* cubic In₂Ge₂O₇: r2SCAN unit-cell parameter a 9.738 Å, crystal density 7.004 g/cc, average distance from each atom to its closest neighbor 1.945 Å
* brownmillerite Sr₂In₂O₅ (space group Ima2), +0.8% uniaxial strain along [100]: r2SCAN calculated lowest direct bandgap 1.437 eV
* tetragonal ordered CaIn₀.₅Ga₀.₅As (space group P4mm), at 3 GPa: HISS average volume per atom 24.7 Å3/atom
* tetragonal CaBeSe₂ (space group I4̄2d): PBEsol static dielectric constant ε0 23.6
* tetragonal Ba₂LuO₃F (space group P4/nmm): SevenNet-l3i5+D3(BJ) (machine-learned potential) min. optical phonon freq. at Γ (imag. as negative) 36.54 cm-1
* hexagonal ZrNbAl₄ (space group P6/mmm): RPA@r2SCAN formation energy from the elements -0.33 eV atom⁻¹
* CuSbS4 (space group C2/c): r2SCAN+D3(BJ) average volume per atom 25.2 Å3/atom
* FeSi-type RuSi (space group P2₁3): TASK calculated energy band gap 0.27 eV; vs measured: band gap 0.31 eV (activated resistivity)